Within HSE, monoclinic indium vanadate (space group C2/m, #12) is found to have a formation enthalpy of -2.1 eV per atom.
Within optB88-vdW, rhombohedral GaS (gallium(II) sulfide) (space group R3̄m, #166) is found to have a V/N of 22 Å^3/atom. In experiments on GaS (P63/mmc), the volume is 21.57 Å³/atom (diffraction).
Within r²SCAN, tetragonal ordered CdSe₀.₅S₀.₅ (space group I4̄2d, #122) (temperature: 300) is found to have a lattice thermal conductivity along the most conductive direction at room temperature (BTE, r2SCAN) of 7.75 W/m·K, an isotopically pure average lattice thermal conductivity at room temperature (r2SCAN, BTE) of 7.89 W/m·K, a r2SCAN BTE 4ph share of heat-carrying phonon scattering at room temperature of 36.8 %, a thermal-conductivity-weighted median phonon mean free path at room temperature from r2SCAN BTE calculations of 229.0 nm, a κ_ph,a (300 K, r2SCAN BTE) of 7.73 W/m·K and a b-axis κ_l at room temperature obtained by solving the BTE with the r²SCAN functional of 7.73 W/m·K.
Within Boltzmann equation in the hybrid HSE06, titanite-type CaAlSiO₄F is found to have a coherence (tunnelling) conductivity normalised to total κ_L at room temperature (HSE06 + BTE) of 9.07 %, a HSE06 Boltzmann-transport lattice thermal conductivity anisotropy (highest/lowest direction) at room temperature of 1.65, a min. principal κ_L (300 K, BTE, HSE06) of 5.40 W/m·K, a mean fractional phonon linewidth ⟨Γ/ω⟩ at room temperature from HSE06 of 1.9 % and a Tr(κ_ph)/3 at room temperature at the HSE06 level of 7.27 W/m·K.